First-principles data

With r²SCAN, we obtain for ScCu2GaO4 in P-3m1 (-3% biaxial strain in the (0001) plane) a volume of 11.3 Å³ per atom.

Calculations on TiPtS2Se2 in P2/m with PBE+D3(BJ) yield a volume of 19.7 Å³ per atom.

With TPSS, we obtain for Al3P2As in P3m1 (uniaxial [0001] strain of -0.5%) a volume of 21.5 Å³ per atom.

With GGA-PBEsol, we obtain for monoclinic InGaO3 in C2/m ((010) in-plane biaxial strain of +3%) a volume of 12.9 Å³ per atom. As measured, unstrained InGaO3 (P63/mmc) has a volume of 11.42 Å³/atom (diffraction).

Calculations on La2CoIn5Ga5 in I-4m2 with PET-OMat-S (machine-learned potential) yield a volume of 23.9 Å³ per atom.

Calculations on ordered CdSe0.5Te0.5 in R3m with GGA-PBE yield a volume of 32.7 Å³ per atom.

Calculations on InGaN2 in P-4m2 with vdW-DF2 yield a volume of 15.1 Å³ per atom.

Calculations on famatinite-type Ga0.75Al0.25As ((100) in-plane biaxial strain of +1%) with r²SCAN yield a volume of 23.0 Å³ per atom.

With PET-OMAD-S (machine-learned potential), we obtain for ZrWGeSi3 in Amm2 a volume of 15.0 Å³ per atom.

With GGA-PBEsol, we obtain for ordered Sn0.2Si0.8C in R3m a volume of 11.4 Å³ per atom.

Calculations on BaSrTi2O6 in R3m ((0001) in-plane biaxial strain of +1.5%) with PET-OMAD-S (machine-learned potential) yield a volume of 12.6 Å³ per atom.

Calculations on CsLi3S2 in P-3m1 (-1% biaxial strain in the (0001) plane) with PW91 yield a volume of 33.6 Å³ per atom.

With optB88-vdW, we obtain for ZrCl in R-3m a volume of 22.5 Å³ per atom. Experimentally, it has a volume of 22.37 Å³/atom (diffraction).

With GGA-PBEsol, we obtain for ordered Ta0.25Nb0.75Se2 in P2/m ((100) in-plane biaxial strain of +1.5%) a volume of 21.7 Å³ per atom.

Calculations on Zn4SSe2Te in Pm with Stillinger-Weber (force field) yield a volume of 23.6 Å³ per atom.

With GGA-PBE, we obtain for hcp Co in P63/mmc (started as P-3m1) a volume of 10.8 Å³ per atom. Measurements on Co (P63/mmc) find a volume of 11.07 Å³/atom (diffraction).